Calculated properties

| formula | space group | case | expt. | theory | volume [Å³ per atom] |
|---|---|---|---|---|---|
| MoCrV3 | Cmcm, #63 | - | - | PBEsol | 13.0 |
| Ti2Cu2C | R-3m | - | - | r2SCAN | 12.9 |
| Si3C2 | Cm, #8 | +1.6% biaxial strain in the (001) plane | - | r2SCAN | 12.2 |
| aluminum monotelluride | Fmm2, #42 | - | - | vdW-DF-C09 | 31.0 |
| Ti2ZrTa3N6 | P4/mmm, #123 | - | - | PBEsol | 10.3 |
| GaAuTe2 | I-42d, #122 | - | - | optB88-vdW | 31.7 |
| Ag2PtNiO4 | P2/m, #10 | - | - | r2SCAN | 12.8 |
| magnesium orthosilicate | P-3m1, #164 | +2% biaxial strain in the (0001) plane | unstrained Mg2SiO4 (Pnma): volume = 10.37 Å³/atom (295 K, diffraction) | r²SCAN+D3(BJ)-ATM | 10.7 |
| PtPdMg2Sr2Si4 | C222, #21 | - | - | PET-OMat-S (machine-learned potential) | 19.8 |
| defect chalcopyrite CdIn2Te4 | I-4 | at 3 GPa | CdIn2Te4 (I-4) at ambient pressure: volume = 34.10 Å³/atom (diffraction) | r2SCAN | 33.2 |
| GaLa3O | Pm-3m, #221 | - | - | LDA | 23.5 |
| In3SbSeS | Cmcm, #63 | - | - | PBEsol | 24.7 |